Simulation summary

tetradymite-type Bi2Te2Se by HSE06+D3(BJ) → calculated largest eigenvalue gap in the neighborhood of the Fermi level 0.494 eV, calculated HOMO-LUMO energy gap ΔE_HL 0.494 eV; vs expt.: band gap 0.26 eV (tetradymite, rhombohedral, powder, 300 K, diffuse reflectance FT-IR)
VSn3S6Se2 [Cm], neutral Sn vacancy (next to 4 S and 2 Se), 24-atom cell by hybrid DFT (HSE06) → calculated largest eigenvalue gap in the neighborhood of the Fermi level 1.163 eV, calculated HOMO-LUMO energy gap ΔE_HL 1.163 eV, total spin moment per cell 0.000 μB, largest atomic spin magnetic moment 0.659 μB
baddeleyite-type titanium(IV) oxide [P2_1/c], Fe incorporated on the Ti sublattice, 1 in 16 by r²SCAN50 → calculated largest eigenvalue gap in the neighborhood of the Fermi level 4.263 eV, calculated HOMO-LUMO energy gap ΔE_HL 4.263 eV, total spin moment per cell 4 μB, largest atomic spin magnetic moment 3.902 μB; vs expt.: undoped TiO2 (phase not stated): band gap 2.9 eV
In3Ga3S2Te4 [Cm] by r²SCAN+D3(BJ) → calculated largest eigenvalue gap in the neighborhood of the Fermi level 1.231 eV, calculated HOMO-LUMO energy gap ΔE_HL 1.231 eV
AgIn2Te3I [P1] by DFT (PBEsol) → calculated largest eigenvalue gap in the neighborhood of the Fermi level 0.436 eV, calculated HOMO-LUMO energy gap ΔE_HL 0.436 eV
24R-SiC [R3m], Re substituting for Si (site 6 of 8), 4.17% Re by hybrid DFT (HSE06) (remark: doubtful: the cell isn't fully relaxed) → calculated largest eigenvalue gap in the neighborhood of the Fermi level 0.542 eV, calculated HOMO-LUMO energy gap ΔE_HL 0.303 eV, total spin moment per cell 1 μB, largest atomic spin magnetic moment 0.530 μB; vs expt.: undoped SiC (24-layer polytype, R3m): band gap 2.73 eV (the lowest indirect exciton gap, at an unstated temperature)
Sn3PtS6Se2 [P3m1] by HSE06+D3(BJ) → calculated largest eigenvalue gap in the neighborhood of the Fermi level 1.031 eV, calculated HOMO-LUMO energy gap ΔE_HL 1.031 eV
Zr3GeO8 [I-42m], Na substituting for Zr (8-fold site), 1 in 6 by DFT (PBEsol) → calculated largest eigenvalue gap in the neighborhood of the Fermi level 3.846 eV, calculated HOMO-LUMO energy gap ΔE_HL 0.000 eV